Calculated properties

the molybdenum ruthenium nitride MoRuN2 (space group #36) was studied in DFT (PBE), where its lattice constant a equals 5.689 Å, its lattice constant b equals 9.756 Å, its lattice constant c equals 5.805 Å, its density equals 9.278 g/cm³, its mean distance to the nearest neighbour equals 2.060 Å and its shortest distance from Mo to its first shell of neighbours equals 2.061 Å.

the vanadium niobium sulfide VNbS4 (space group #187) was studied in PBE+D3(BJ), where its lattice constant a equals 3.229 Å, its lattice constant c equals 11.71 Å, its density equals 4.276 g/cm³ and its mean distance to the nearest neighbour equals 2.408 Å.

LiFeP (space group P4/nmm) (+1.5% uniaxial strain along [110]) was studied in DFT (PBEsol), where its lattice constant a equals 3.687 Å, its density equals 3.925 g/cm³, its mean distance to the nearest neighbour equals 2.339 Å, its shortest distance from Fe to its first shell of neighbours equals 2.202 Å, its longest distance from Fe to its first shell of neighbours equals 2.202 Å and its mean transverse strain equals -0.274 %. Experiment gives unstrained LiFeP (tetragonal Cu2Sb type, P4/nmm) a = 3.694, c = 6.045 Å (powder X-ray diffraction).

SnSiO4 (space group #3) (+2% (001) biaxial strain) was studied in DFT (PBE), where its lattice constant a equals 5.970 Å, its lattice constant b equals 5.247 Å, its lattice constant c equals 9.391 Å, its density equals 3.570 g/cm³, its mean distance to the nearest neighbour equals 1.725 Å and its shortest distance from Si to its first shell of neighbours equals 1.625 Å.

the scandium indium nitride Sc2InN3 (space group #12) was studied in DFT (PBE), where its lattice constant a equals 16.78 Å, its lattice constant b equals 3.253 Å, its lattice constant c equals 5.595 Å, its density equals 5.672 g/cm³, its mean distance to the nearest neighbour equals 2.257 Å and its β of the conventional cell equals 108.9 °.

the tantalum molybdenum oxide Ta2Mo2O11 (space group #166) (P = 4 GPa) was studied in PBE+D3(BJ), where its lattice constant a equals 5.678 Å, its lattice constant c equals 22.81 Å, its density equals 5.707 g/cm³, its mean distance to the nearest neighbour equals 1.805 Å, its shortest distance from O to its first shell of neighbours equals 1.705 Å and its longest distance from O to its first shell of neighbours equals 1.906 Å. Measurements on Ta2Mo2O11 (R-3m) at ambient pressure find a = 5.627, c = 25.142 Å (single crystal, X-ray diffraction).

Within DFT (PBEsol), the magnesium lanthanum bismuth oxide MgLa2BiO6 (space group #148) is found to have a lattice constant a of 5.900 Å, a lattice constant c of 13.94 Å, a density of 7.194 g/cm³ and a mean distance to the nearest neighbour of 2.148 Å.

Within PBE+D3(BJ), the zirconium molybdenum sulfide ZrMo3S8 (space group #25) (-1.2% (010) biaxial strain) is found to have a lattice constant a of 3.189 Å, a lattice constant b of 12.00 Å, a lattice constant c of 5.566 Å, a density of 4.956 g/cm³, a mean distance to the nearest neighbour of 2.416 Å and a shortest distance from Zr to its first shell of neighbours of 2.483 Å.

the niobium molybdenum nitride NbMo3N4 (space group #164) was studied in DFT (r2SCAN), where its lattice constant a equals 2.871 Å, its lattice constant c equals 11.43 Å, its density equals 8.887 g/cm³ and its mean distance to the nearest neighbour equals 2.183 Å.

Within PBE+D3(BJ), ScVSe2Te2 (space group #187) is found to have a lattice constant a of 3.695 Å, a lattice constant c of 12.02 Å, a density of 5.948 g/cm³ and a mean distance to the nearest neighbour of 2.688 Å.

the cadmium vanadium oxide CdV2O6 (space group #225) (P = 10 GPa) was studied in DFT (PBE), where its lattice constant a equals 7.373 Å, its density equals 5.142 g/cm³, its mean distance to the nearest neighbour equals 1.928 Å, its shortest distance from V to its first shell of neighbours equals 1.843 Å, its longest distance from V to its first shell of neighbours equals 1.843 Å and its change in volume equals -4.610 %. Experimentally, CdV2O6 (C2/m) at ambient pressure has a density of 4280 kg/m³, or 4.28 g/cm³.

Within rev-vdW-DF2, the iron nickel chloride FeNiCl4 (space group #12) (+0.8% [010] uniaxial strain) is found to have a lattice constant a of 11.61 Å, a lattice constant b of 3.497 Å, a lattice constant c of 6.043 Å, a density of 3.526 g/cm³, a mean distance to the nearest neighbour of 2.406 Å and a shortest distance from Cl to its first shell of neighbours of 2.400 Å.

ZrSiC2 (space group #156) was studied in DFT (PBEsol), where its lattice constant a equals 3.298 Å, its lattice constant c equals 39.07 Å, its density equals 4.526 g/cm³, its mean distance to the nearest neighbour equals 1.983 Å, its shortest distance from Si to its first shell of neighbours equals 1.848 Å and its longest distance from Si to its first shell of neighbours equals 1.993 Å.

Within DFT (PBE), a nanosheet of Bi3SbTe6 is found to have a lattice constant a of 4.388 Å, a lattice constant b of 7.616 Å, a mean distance to the nearest neighbour of 3.078 Å, a height between the outermost atoms of 7.547 Å, a shortest distance from Te to its first shell of neighbours of 2.972 Å and a longest distance from Te to its first shell of neighbours of 3.301 Å.

Within r²SCAN+rVV10, SnMgSTe (space group #160) (-1% (0001) biaxial strain) is found to have a lattice constant a of 4.059 Å, a lattice constant c of 21.25 Å, a density of 4.973 g/cm³, a mean distance to the nearest neighbour of 2.782 Å, a shortest distance from Te to its first shell of neighbours of 3.010 Å and a longest distance from Te to its first shell of neighbours of 3.142 Å.

Within DFT (PBEsol), the Au-Pd-In-Sn compound Au2PdIn3Sn6 (space group #8) is found to have a lattice constant a of 23.66 Å, a lattice constant b of 4.346 Å, a lattice constant c of 5.805 Å, a density of 8.664 g/cm³, a mean distance to the nearest neighbour of 2.801 Å and a β of the conventional cell of 90.44 °.

the tungsten vanadium oxide WV3O8 (space group #47) was studied in DFT (PBE), where its lattice constant a equals 2.865 Å, its lattice constant b equals 6.574 Å, its lattice constant c equals 6.666 Å, its density equals 6.146 g/cm³ and its mean distance to the nearest neighbour equals 1.945 Å.

Within DFT (PBE), NbWCN (space group #156) (+2.4% (0001) biaxial strain) is found to have a lattice constant a of 3.034 Å, a lattice constant c of 17.05 Å, a density of 11.10 g/cm³, a mean distance to the nearest neighbour of 2.216 Å, a shortest distance from N to its first shell of neighbours of 2.183 Å and a longest distance from N to its first shell of neighbours of 2.351 Å.

Within DFT (PBEsol), Ag2TaNbO6 (space group R3) (+2% biaxial strain in the (0001) plane) is found to have a lattice constant a of 5.585 Å, a lattice constant c of 13.53 Å, a density of 7.982 g/cm³, a mean distance to the nearest neighbour of 2.032 Å, a shortest distance from Ta to its first shell of neighbours of 1.937 Å and a longest distance from Ta to its first shell of neighbours of 2.074 Å.

Within DFT (PBEsol), the Ti-Ni-Ga compound Ti6Ni7Ga16 (space group #225) (P = 3 GPa) is found to have a lattice constant a of 11.63 Å, a density of 7.657 g/cm³, a mean distance to the nearest neighbour of 2.453 Å, a shortest distance from Ni to its first shell of neighbours of 2.394 Å, a longest distance from Ni to its first shell of neighbours of 2.535 Å and a change in volume of -2.063 %.

Pd6GeSi2 (space group #189) (+1% (0001) biaxial strain) was studied in DFT (r2SCAN), where its lattice constant a equals 6.599 Å, its lattice constant c equals 3.467 Å, its density equals 9.744 g/cm³, its mean distance to the nearest neighbour equals 2.485 Å, its shortest distance from Si to its first shell of neighbours equals 2.412 Å and its longest distance from Si to its first shell of neighbours equals 2.670 Å.

Within DFT (PBEsol), the Mg-Ni-Zn compound MgNiZn (space group #74) (P = 6 GPa) is found to have a lattice constant a of 4.826 Å, a lattice constant b of 4.981 Å, a lattice constant c of 6.670 Å, a density of 6.147 g/cm³, a mean distance to the nearest neighbour of 2.519 Å and a shortest distance from Ni to its first shell of neighbours of 2.406 Å.

NaTmO2 (space group I41/amd) (-1.5% biaxial strain in the (001) plane) was studied in DFT (PBE), where its lattice constant a equals 4.516 Å, its lattice constant c equals 10.48 Å, its density equals 6.959 g/cm³, its mean distance to the nearest neighbour equals 2.281 Å, its shortest distance from Tm to its first shell of neighbours equals 2.281 Å and its longest distance from Tm to its first shell of neighbours equals 2.299 Å.

ZrWSn2Se4S4 (space group C2/m) was studied in DFT (r2SCAN), where its lattice constant a equals 12.91 Å, its lattice constant b equals 7.764 Å, its lattice constant c equals 7.238 Å, its density equals 5.222 g/cm³, its mean distance to the nearest neighbour equals 2.539 Å and its β of the conventional cell equals 123.0 °.

Within DFT (PBE), the barium bismuth tantalum oxide Ba2BiTaO6 (space group #25) is found to have a lattice constant a of 4.079 Å, a lattice constant b of 8.046 Å, a lattice constant c of 5.571 Å, a density of 6.907 g/cm³, a mean distance to the nearest neighbour of 2.137 Å and a shortest distance from Bi to its first shell of neighbours of 2.200 Å.

Within DFT (PBE), Ga4PAsSb2 (space group P1) (+1.5% uniaxial strain along [100]) is found to have a lattice constant a of 7.352 Å, a lattice constant b of 8.379 Å, a lattice constant c of 8.386 Å, a density of 4.982 g/cm³, a mean distance to the nearest neighbour of 2.501 Å and a shortest distance from Ga to its first shell of neighbours of 2.413 Å.

Within DFT (r2SCAN), Hg2STe (space group #115) (-0.5% (001) biaxial strain) is found to have a lattice constant a of 4.411 Å, a lattice constant c of 6.270 Å, a density of 7.634 g/cm³, a mean distance to the nearest neighbour of 2.660 Å, a shortest distance from S to its first shell of neighbours of 2.610 Å and a longest distance from S to its first shell of neighbours of 2.610 Å.

Within PBE+D3(BJ), TiMoS2Te2 (space group P-6m2) (+1.5% biaxial strain in the (0001) plane) is found to have a lattice constant a of 3.452 Å, a lattice constant c of 12.31 Å, a density of 6.054 g/cm³, a mean distance to the nearest neighbour of 2.589 Å, a shortest distance from S to its first shell of neighbours of 2.468 Å and a longest distance from S to its first shell of neighbours of 2.468 Å.

the rubidium sodium iron oxide RbNa2FeO3 (space group #62) was studied in PBE+U, where its lattice constant a equals 6.806 Å, its lattice constant b equals 6.356 Å and its lattice constant c equals 10.33 Å.

Within DFT-LDA, the titanium platinum nickel silicide Ti2PtNiSi4 (space group #6) (-1% (001) biaxial strain) is found to have a lattice constant a of 5.250 Å, a lattice constant b of 3.583 Å, a lattice constant c of 5.967 Å, a density of 6.833 g/cm³, a mean distance to the nearest neighbour of 2.370 Å and a shortest distance from Ni to its first shell of neighbours of 2.252 Å.

the tungsten molybdenum telluride WMoTe4 (space group #31) (+1% (001) biaxial strain) was studied in PBE+D3(BJ), where its lattice constant a equals 3.519 Å, its lattice constant b equals 6.358 Å, its mean distance to the nearest neighbour equals 2.741 Å, its shortest distance from Mo to its first shell of neighbours equals 2.715 Å and its longest distance from Mo to its first shell of neighbours equals 2.883 Å.

BaCaTi2O6 (space group P4/mmm) (-0.8% biaxial strain in the (110) plane) was studied in DFT (PBE), where its lattice constant a equals 3.946 Å, its lattice constant c equals 7.826 Å, its density equals 5.030 g/cm³, its mean distance to the nearest neighbour equals 2.107 Å, its shortest distance from Ti to its first shell of neighbours equals 1.893 Å and its longest distance from Ti to its first shell of neighbours equals 2.020 Å.